* potassium tin sulfide (K2Sn2S5) (C2/c): optB86b-vdW cell length a 11.079 angstrom, unit-cell edge length b 7.714 angstrom, unit-cell parameter c 11.642 angstrom, angle between the a and c axes 108.00 °
* nickel orthoborate kotoite, structure from r2SCAN with a Hubbard U correction: r2SCAN+U with independent particles and HSE06's gap high-frequency dielectric constant 3.46
* yttrium gold germanide (YAuGe) (P6_3mc): r2SCAN+rVV10 cohesive energy (E_c) 5.00 eV/atom
* barium ruthenium oxide (Ba4Ru3O10) (Cmce): revPBE+D3 spin moment of ruthenium 0.81 μ_B; vs experimental value: ordered moment 1 μB (for Ru, roughly, the largest, on the Ru at the trimers' ends)